Computed values

Compound & Space group & Case & Method & Cell volume per atom [A^3/atom] & experiment \\
\hline
PtAgCu$_2$ & I-4m2, No. 119 & - & r2SCAN & 14.0 & - \\
Hf$_2$TaC$_3$ & P-3m1, No. 164 & - & r2SCAN & 12.0 & - \\
LaLiGe & P63mc & - & PET-OMAD-S (machine-learned potential) & 22.4 & - \\
ZnAl$_2$O$_4$ spinel & - & [001] axis strained uniaxially by +1.6% & PBEsol & 9.5 & unstrained ZnAl2O4 (Fd-3m): volume = 9.44 Å³/atom (diffraction) \\
ZrMoN & P3m1, No. 156 & - & r2SCAN & 14.1 & - \\
NaNCO & R3m, No. 160 & pressure: 2 GPa & WC & 13.5 & NaNCO (R3m) at ambient pressure: volume = 13.93 Å³/atom (diffraction) \\
θ-TaN & P-6m2, No. 187 & pressure: 6 GPa & PET-MAD-S 1.6 (machine-learned potential) & 10.5 & TaN (P-6m2) at ambient pressure: volume = 10.78 Å³/atom (diffraction) \\
W$_2$RuAl$_5$ & P4/mmm, No. 123 & - & PBEsol & 14.7 & - \\